{"formula": "sodium gallium telluride (NaGaTe2)", "sg": "I-42d, no. 122", "xc": "PBEsol", "elastic constant C44 [GPa]": 10.47}
{"formula": "zinc-blende BP", "sg": "F-43m", "case": "at 8 GPa", "observed": "BP (F-43m) at ambient pressure: volume = 11.68 Å³/atom (diffraction)", "xc": "PBE+D4", "volume [Å³/atom]": 10.9}
{"formula": "indium aluminum nitride (InAlN2)", "sg": "R3m, no. 160", "case": "(0001) plane strained biaxially by +3%, remaining dimensions unchanged", "xc": "PBE", "hole mass (harmonic mean over directions) [m_e]": 0.293}
{"formula": "lithium arsenide (Li3As)", "sg": "P63/mmc, no. 194", "case": "uniaxial [0001] strain of +2%", "observed": "unstrained Li3As (P63/mmc): volume = 16.27 Å³/atom (diffraction)", "xc": "PBEsol", "volume [Å³/atom]": 16.3}
{"formula": "galena (PbS)", "sg": "Fm-3m, no. 225", "case": "biaxial ε∥ = +2%, (001) plane", "observed": "unstrained PbS (galena, Fm-3m): density = 7.597 g/cm³ (at STP)", "xc": "r²SCAN", "density [g/cm³]": 7.199, "mean distance to the nearest neighbour [Å]": 2.972, "shortest distance from Pb to its first shell of neighbours [Å]": 2.972, "longest distance from Pb to its first shell of neighbours [Å]": 3.047, "strain normal to the (001) plane [%]": -0.505}
{"formula": "potassium indium selenide (KInSe2)", "sg": "I4/mcm, no. 140", "xc": "LDA", "remark": "without LO-TO splitting", "highest zone-center phonon frequency [cm-1]": 237}
{"formula": "TaMo2", "sg": "I4/mmm", "xc": "PBEsol", "bulk modulus [GPa]": 260}
{"formula": "δ-WC", "case": "biaxial ε∥ = +1.5%, (10-10) plane", "xc": "PBEsol", "remark": "without LO-TO splitting", "highest zone-center phonon frequency [cm-1]": 604}
{"formula": "W", "case": "biaxial ε∥ = +1%, (111) plane", "observed": "unstrained W (Im-3m): volume = 15.85 Å³/atom (298 K, diffraction)", "xc": "r²SCAN", "volume [Å³/atom]": 16.1}
{"formula": "Heusler ScPd2In", "sg": "Fm-3m", "xc": "PBEsol", "volume [Å³/atom]": 17.1}
{"formula": "vanadium arsenide (VAs)", "sg": "P63/mmc, no. 194", "observed": "VAs (Pnma): resistivity = 473 μΩ cm (powder, 300 K, four-lead)", "xc": "r²SCAN", "resistivity from phonons at 300 K (in the basal plane) [μΩ cm]": 45.26, "resistivity from phonons at 300 K (along c) [μΩ cm]": 29.93, "electron-phonon coupling constant λ": 0.258, "electrons' mean free path at 300 K [nm]": 4.642}
{"formula": "Heusler ZrCu2Al", "xc": "PBEsol", "density of states within about 0.2 eV of the Fermi level [states/eV per atom]": 0.311, "mean Fermi velocity [10⁵ m/s]": 7.181, "Drude plasma energy (mean over directions) [eV]": 5.359, "resistivity times mean free path, ρλ (mean over directions) [10⁻¹⁶ Ω m²]": 12.11}
{"formula": "MgZnTe2", "sg": "P-4m2", "case": "+1% biaxial strain in the (001) plane", "xc": "PET-OMAD-S (machine-learned potential)", "mean lattice thermal conductivity at 300 K [W/(m K)]": 10.42, "lattice thermal conductivity across the c axis at 300 K [W/(m K)]": 11.06, "lattice thermal conductivity along the c axis at 300 K [W/(m K)]": 9.151, "mean lattice thermal conductivity at 300 K with a single isotope of each element [W/(m K)]": 10.75}
{"formula": "potassium scandium telluride (KScTe2)", "sg": "R-3m, no. 166", "xc": "LDA", "mean electron effective mass [m_e]": 0.53}
{"formula": "gallium phosphide (GaP)", "case": "in the AlP lattice", "observed": "GaP (F-43m): band gap = 2.2 eV (p-type)", "xc": "GW (G0W0@PBE)", "calculated band gap [eV]": 2.08}
{"formula": "NiCu2Al", "sg": "F-43m", "xc": "PBEsol", "formation energy [eV/atom]": -0.27}